Ge2Pb (space group Imm2, no. 44), with the lattice vectors of SnGe2 | HSE06 hybrid DFT | computed band-gap energy: 0.0 eV
AlNiY (space group P-62m, no. 189) | HSE06 hybrid DFT | computed band-gap energy: 0.0 eV
cubic aluminum nitride (space group F-43m, no. 216), under uniaxial strain of +1.5% in the [001] direction | GW (G0W0 from HSE06) | computed band-gap energy: 5.3 eV [experiment: unstrained AlN (zinc blende, F-43m): band gap 5.34 eV (indirect)]
Be3HgS2Se2 (space group Pmm2, no. 25), under biaxial strain of +0.8% in the (001) plane | HSE06 hybrid DFT | computed band-gap energy: 2.4 eV
Li2SiSSe2 (space group Cmc21) | DFT (PBEsol) | computed band-gap energy: 2.2 eV
C6HfSi2Ti3 (space group P3m1, no. 156), under biaxial strain of +0.75% in the (0001) plane | HSE06 hybrid DFT | computed band-gap energy: 1.5 eV
CrMg2O8S (space group Amm2, no. 38) | HSE06 hybrid DFT | computed band-gap energy: 3.9 eV
AuCo2Fe2Ti (space group Imm2, no. 44) | PBEsol+SOC (remark: doubtful) | computed band-gap energy: 0.0 eV
Ag6InSb (space group P-6m2, no. 187) | r2SCAN meta-GGA | computed band-gap energy: 0.0 eV
monoclinic tungsten trioxide (space group P2_1/c, no. 14) | HISS+SOC (remark: doubtful: the cells may differ in a second way, such as a distortion that only some of them made, so their differences needn't come from the stated change) | computed band-gap energy: 3.4 eV [experiment: band gap 2.8 eV (monoclinic)]
As3Ga2In4Sb3 (space group P3m1, no. 156), under uniaxial strain of -1% in the [1-100] direction | LAK | computed band-gap energy: 0.0 eV
Cu2ZnSiS4 (space group Pmn21) | r2SCAN+rVV10+SOC | computed band-gap energy: 1.7 eV [experiment: band gap 2.94 eV (orthorhombic, wurtzite-derived)]
wurtzite InP (space group P63mc) | r2SCAN0 | computed band-gap energy: 2.5 eV [experiment: InP (wurtzite, P63mc): band gap 1.49 eV (nanostructure, 10 K, transient Rayleigh scattering)]
AgEuFSe (space group P4/nmm, no. 129), ε = +3% along [110], all other strain components zero | HSE06 hybrid DFT (remark: doubtful) | computed band-gap energy: 1.3 eV [experiment: unstrained AgEuFSe (P4/nmm): band gap 2.11 eV (powder, diffuse reflectance spectroscopy)]
ordered SrS0.2Se0.8 (space group I4/mmm, no. 139), at a pressure of 2 GPa | WC | computed band-gap energy: 2.0 eV
BaCaCs2Se4Zn (space group Cm, no. 8) | DFT-LDA | computed band-gap energy: 1.4 eV
BiS4Sb3Te2 (space group Pm, no. 6) | HSE06+D3(BJ) | computed band-gap energy: 1.1 eV
AuCuSb (space group F-43m, no. 216), with the lattice vectors of AuSnSb | DFT (PBEsol) | computed band-gap energy: 0.0 eV
Hf2PtSe7TeZr (space group Pm, no. 6) | HSE12 | computed band-gap energy: 0.5 eV
GaMg3Sr (space group Cmcm, no. 63) | HSE12s | computed band-gap energy: 0.0 eV
Al2GaIn2N5 (space group Cm, no. 8) | GW (G0W0 from r2SCAN) | computed band-gap energy: 2.4 eV
AuSbSe2 (space group R-3m, no. 166) | HSE06 hybrid DFT | computed band-gap energy: 0.0 eV
AsCa3InO3 (space group P6_3/mmc, no. 194) | DD-RSH-CAM | computed band-gap energy: 1.0 eV
monoclinic CdH2O2, +3% equibiaxial strain in (001), other strain components zero | r2SCAN meta-GGA | computed band-gap energy: 2.2 eV [experiment: CdH2O2 (P-3m1): band gap 4.45 eV (nanostructure, 40 nm, optical absorption)]
rhombohedral bismuth ferrite, under biaxial strain of -1% in the (10-10) plane | DSH | computed band-gap energy: 4.3 eV
lead(II) oxide (PbO) (space group P6_3mc, no. 186) | DD-RSH-CAM | computed band-gap energy: 2.9 eV [experiment: PbO (α, P4/nmm): band gap 1.96 eV (direct)]
Al2C2Ti3V (space group P3m1, no. 156) | HSE06 hybrid DFT | computed band-gap energy: 0.0 eV
Ag3Cl4Cu (space group I-42m, no. 121), +3.6% equibiaxial strain in (100), other strain components zero | GFN1-xTB (tight binding) | computed band-gap energy: 1.7 eV
CaMgS2 (space group P4/mmm, no. 123) | HSE06 hybrid DFT | computed band-gap energy: 3.1 eV
dhcp palladium (space group P6_3/mmc, no. 194), ε = +1.6% along [11-20], all other strain components zero | HSE12s | computed band-gap energy: 0.0 eV [experiment: unstrained Pd (Fm-3m): band gap 0 eV (a metal, no gap)]
CoMo3 (space group Pm-3n, no. 223), with the lattice vectors of Mo3Al | LDA (VWN) | computed band-gap energy: 0.0 eV
Ga3MoNbTi3 (space group P4mm, no. 99) | optB86b-vdW | computed band-gap energy: 0.0 eV